Within DFT-r2SCAN, Ca3Sc2HfAs6 (C2/m, #12) is found to have a DOS near EF (about ±0.4 eV) of 0.399 states/eV per atom.
The neutral point defect V(Y) in Y2RhGa6 (P-3, #147) (27-atom cell, from the pure elements) was studied in MACE-MPA-0 (machine-learned potential), where its E_form equals 2.83 eV.
Within HISS, the (010) surface of SrSn5Te6 (C2/m) (20.2 Å film) is found to have a calculated lowest direct band-gap energy E_dir of 0.822 eV.
The (110) face of Nb3Rh (Fm-3m, #225) (9.0 Å film) was studied in r²SCAN+SOC, where its workfunction equals 4.51 eV.
The point defect Sb(Hg) in HgRhF6 (R-3, #148) (1 in 4) was studied in r²SCAN+D3(BJ)-ATM, where its total spin moment ms of the cell equals 3 Bohr magnetons and its maximum spin magnetic moment on a single atom equals 0.615 Bohr magnetons.
The point defect Co(Ni) in NbIrNiZn (I-4m2, #119) (1 in 8) was studied in DFT-PBEsol (remark: doubtful: the average over energy may be far from the value at the Fermi level itself, and can even change the other way), where its DOS near EF (about ±0.4 eV) equals 0.523 states/eV per atom.
Within DFT-r2SCAN, Ti2Mo2CN (Imm2, #44) is found to have an a-axis lattice constant of 4.179 Å, a b of 4.271 Å, a lattice parameter c of 8.502 Å, a theoretical density of 6.864 g cm⁻³, an avg. NN distance rNN of 2.035 Å and a shortest interatomic distance d_min of 2.006 Å.
V4Ni5 (I4/mmm, #139) was studied in DFT-PBEsol, where its atomic volume equals 11.4 A^3/atom.
Within r²SCAN+rVV10, the point defect Ru(Mo) in W2MoAl3N6 (P3m1, #156) (1 in 4) (remark: doubtful: it includes the strain energy of another functional's geometry) is found to have a ΔE_sub of 0.67 eV.
Within DFT-PBEsol, Al2SiGeO6 (P31m) is found to have an atomic volume of 11.3 A^3/atom.
Within HSE03, the (100) face of Zn2Ga2Al3 (C2/m, #12) (17.1 Å film) is found to have a DOS near EF (about ±0.2 eV) of 0.338 states/eV per atom.
VCu2 (Cmcm) was studied in PET-OMat-S (machine-learned potential), where its atomic volume equals 12.4 A^3/atom.
Within DFT-r2SCAN, the (001) face of BaCuSi (P2_13, #198) (13.1 Å film) is found to have a DOS near EF (about ±0.2 eV) of 0.581 states/eV per atom.
The point defect Mo(Al) in normal spinel MgAl2O4 (1 in 16) was studied in PBEsol+DMFT, where its maximum long-time d-shell magnetic moment in the paramagnetic phase equals 2.804 Bohr magnetons and its largest instantaneous d-shell magnetic moment equals 2.962 Bohr magnetons.
The neutral point defect Zr(Ti) in ZrTi2O6 (C2, #5) (36-atom cell) was studied in DD-r²SCANH, where its calculated widest gap in the density of states around EF equals 7.368 eV and its calculated HOMO-LUMO gap equals 7.368 eV.
The point defect Bi(Se) (site 3 of 5) in NbMo3S3Se5 (Cm, #8) (1 in 10) was studied in rev-vdW-DF2 (remark: doubtful: it includes the strain energy of another functional's geometry), where its ΔE_sub equals 2.18 eV.
Within DFT-HSE06, the point defect C(P) (site 3 of 8) in ordered In0.125Ga0.875P (R3m, #160) (1 in 24) is found to have a ΔE_sub of 3.36 eV.
Within vdW-DF3-opt1, the (100) surface of BaSF (C2/m) (11.7 Å film) is found to have an electron affinity (EA) of 1.51 eV.
Within DFT-PBEsol, the point defect Ca(Y) (next to 1 Sn, 6 Y and 7 Zn) in Y4Zn3Sn (R-3m, #166) (1 in 16) is found to have an a-axis lattice constant of 5.041 Å, a lattice parameter c of 24.93 Å, an average of the 14 shortest interatomic distances from the doping site of 3.277 Å and a relative variation of the volume per atom of 0.278 %.
Within DFT-r2SCAN, MgAg2SnTe2Se2 (Fmm2, #42) is found to have a ΔH_mix relative to MgAg2SnTe4 (I-42m) and MgAg2SnSe4 (I-42m) of 13.02 meV atom⁻¹.
The (010) surface of Cd5Se3Te2 (R3m) (6.6 Å film) was studied in DFT-HSE06, where its calculated energy band gap equals 2.23 eV. As measured, CdSe0.6Te0.4 (hexagonal, P63mc) has a band gap of 1.55 eV (film, optical absorption).
Be substituting for Cd in wurtzite CdSe (P63mc) (12.5% Be) was studied in DFT-HSE06, where its calculated widest gap in the density of states around EF equals 1.775 eV and its calculated HOMO-LUMO gap equals 1.775 eV. Experimentally, CdSe (P63mc) has a band gap of 1.75 eV (n-type).
The neutral point defect Ga(i) in ordered GaP0.5Sb0.5 (P1, #1) (24-atom cell) was studied in DFT-HSE06, where its calculated widest gap in the density of states around EF equals 0.427 eV and its calculated HOMO-LUMO gap equals 0.000 eV.
Within DFT-r2SCAN, Ge13C (I-4m2, #119) is found to have an a-axis lattice constant of 3.904 Å and a lattice parameter c of 38.78 Å.